{"compound": "Sc-Tc-Ru compound Sc₂TcRu", "space_group": "#225", "method": "GGA-PBEsol", "average volume per atom [Å3/atom]": 16.1}
{"compound": "NaFeVO4", "space_group": "Pc", "method": "r2SCAN+U", "average volume per atom [Å3/atom]": 12.2}
{"compound": "Y-Ni-Cu compound Y₁₂Ni₅Cu₂", "space_group": "#44", "method": "r²SCAN", "average volume per atom [Å3/atom]": 23.9}
{"compound": "Ba₃SiS₅", "space_group": "#140", "method": "GGA-PBE", "average volume per atom [Å3/atom]": 27.3, "experiment": "Ba3SiS5 (Pnma): volume 27.44 Å³/atom (diffraction)"}